Task: estimate the r2SCAN meta-GGA result for ordered HgSe0.5Te0.5 (#160).
Answer: bulk modulus 44 GPa

Q: What does GGA-PBEsol give for NiRu2 (#139)?
A: The resistivity times mean free path, ρλ (in the basal plane) is 4.106 10⁻¹⁶ Ω m² and the resistivity times mean free path, ρλ (along c) is 7.343 10⁻¹⁶ Ω m².

Task: estimate the SevenNet-l3i5 (machine-learned potential) result for LiSr3TaO6 (#167).
Answer: volume 14.5 Å³/atom

Q: What does MACE-MPA-0 (machine-learned potential) give for ZrTaC2 (R-3m)?
A: The volume is 12.0 Å³/atom.

Q: What does GGA-PBEsol give for Zn3SeTe2 (#139)?
A: The formation energy is -0.22 eV/atom.

Task: estimate the DFT-LDA result for Pb2Sn2TeSSe2 (#123) (-0.75% equibiaxial strain in (100)).
Answer: energy relative to the unstrained cell 1.031 meV/atom and mean in-plane stress, positive in tension -0.833 GPa

Task: estimate the GGA-PBE result for TiWO5 (#38).
Answer: lattice constant a 3.787 Å, lattice constant b 3.825 Å, lattice constant c 12.84 Å, density 5.564 g/cm³, mean distance to the nearest neighbour 1.896 Å and shortest distance from W to its first shell of neighbours 1.823 Å

Task: estimate the GGA-PBEsol result for Ni2InSb (#31) (+3.6% [001]/[010] shear strain).
Answer: mean distance to the nearest neighbour 2.558 Å, shortest distance from In to its first shell of neighbours 2.618 Å and longest distance from In to its first shell of neighbours 2.873 Å

Q: What does vdW-DF-cx give for WMoP2Br2 (#187)?
A: The density of states within about 0.2 eV of the Fermi level is 0.947 states/eV per atom.

Task: estimate the SevenNet-0 (machine-learned potential) result for Nb2CrFe (#123).
Answer: lowest optical phonon at the zone centre (negative if imaginary) 108.5 cm⁻¹

Q: What does HSE06 hybrid DFT give for a two-dimensional structure of BiScSTe2?
A: The computed band gap is 1.41 eV.

Q: What does SevenNet-l3i5 (machine-learned potential) give for Cd4CBr4 (I4/mmm)?
A: The lowest optical phonon at the zone centre (negative if imaginary) is 23.33 cm⁻¹.

Q: What does MACE-MPA-0 (machine-learned potential) give for Nb2Co3Ag (R-3m)?
A: The elastic constant C44 is 49.09 GPa, the Poisson's ratio (Hill average) is 0.365, the longitudinal speed of sound in a polycrystal is 5.236 km/s, the transverse speed of sound in a polycrystal is 2.415 km/s and the elastic Debye temperature is 335.5 K.

Q: What does SevenNet-l3i5 (machine-learned potential) give for In3P2As (P3m1)?
A: The volume is 27.5 Å³/atom.

Task: estimate the r2SCAN meta-GGA result for La2CrFeO6 (P21/c).
Answer: largest spin moment on one atom 4.090 μB

Task: estimate the r2SCAN+D3(BJ) result for wurtzite InP.
Answer: elastic constant C33 140.7 GPa, elastic constant C44 28.33 GPa, Poisson's ratio (Hill average) 0.293, Vickers hardness (empirical estimate) 5.169 GPa, longitudinal speed of sound in a polycrystal 4.947 km/s and transverse speed of sound in a polycrystal 2.675 km/s
Experimentally, InP (F-43m) has a Poisson's ratio of 0.36, a microindentation hardness of 540 kgf/mm² and a longitudinal speed of sound of 5.13 km/s. Experimentally, InP (zincblende, F-43m) has a transverse speed of sound of 3.1 km/s (300 K).

Q: What does GGA-PBE give for HfTiGeSi3 (#5) (+2.4% equibiaxial strain in (001))?
A: The volume is 16.3 Å³/atom.

Q: What does DFT-LDA give for PdNi (P-6m2) (-1.5% biaxial strain in the (10-10) plane)?
A: The net magnetic moment is 0.52 μB/atom.

Q: What does r2SCAN+rVV10 give for WMoO6 (P21)?
A: The computed band gap is 1.56 eV.

Task: estimate the SevenNet-l3i5 (machine-learned potential) result for Al8C5 (R-3m).
Answer: bulk modulus 125 GPa

Task: estimate the GGA-PBEsol result for ordered Si0.375Ge0.625 (#6) (+2% (010) biaxial strain, out-of-plane dimension fixed) (remark: doubtful).
Answer: energy relative to the unstrained cell 10.19 meV/atom

Task: estimate the GGA-PBEsol result for zabuyelite (Li2CO3) (C2/c).
Answer: computed band gap 5.03 eV
In the lab, it shows an optical gap of 7.5 eV (roughly, between 7.1 and 7.6 eV by the onset's assumed shape, at 295 K, by reflection electron energy loss spectroscopy).

Task: estimate the GGA-PBEsol result for IrAl3 (#25) (remark: doubtful).
Answer: density of states within about 0.2 eV of the Fermi level 0.242 states/eV per atom

Task: estimate the DFT-LDA result for ScSbSeTe2 (#160) (-1% equibiaxial strain in (0001)).
Answer: volume 27.2 Å³/atom